Computed values

compound  space group  experiment  functional  mean atomic volume [Å³/atom]
Y₂W₃Si₄  No. 14  -  r²SCAN  16.7
Sc₆C₂NSe₃  No. 12  -  r²SCAN  16.0
NbCo₂Cu  No. 123  -  r²SCAN  12.2
Cs₂MgV₃F₁₂  No. 12  -  r2SCAN+U  15.8
Zr₁₃Ru₂  No. 2  -  r²SCAN  22.1
MnCo₂  No. 139  -  r²SCAN  11.8
Ca₆PdZn₅  No. 65  -  r²SCAN  23.8
K₃TmF₆  No. 14  -  r²SCAN  18.1
PdCu₂Ag  No. 65  -  r²SCAN  13.8
VHI₄  No. 15  -  r2SCAN+U+rVV10  37.2
Rb₂Ag₄S₃  No. 12  -  r²SCAN  24.3
BiGaSe  No. 156  -  r2SCAN+rVV10  27.9
Pu (plutonium)  No. 194  Pu (P21/m): volume 20.04 Å³/atom (diffraction)  r²SCAN  25.4
SrFeSi  P4/nmm  -  r2SCAN+rVV10  24.0
LiPbCrCl6  P-31c  -  r2SCAN+U  24.2
LaGeSi  No. 119  -  r²SCAN  23.0
NiPd₅Au₄  No. 123  -  r²SCAN  15.5
Ce₃NbO₇  No. 63  -  r2SCAN+U  14.8
Co₃Sb(PO₄)₄  No. 6  -  r2SCAN+U  11.5
Sr₃Bi₅  No. 43  -  r2SCAN+rVV10  35.5
TaFe₂Rh  No. 123  -  r²SCAN  13.6
Mg₃Ag₇Ga₂  No. 139  -  r²SCAN  17.2
TlAg₃MnSe₄  No. 215  -  r2SCAN+rVV10  27.0
KLaNb₆Cl₁₈  No. 146  -  r2SCAN+rVV10  24.7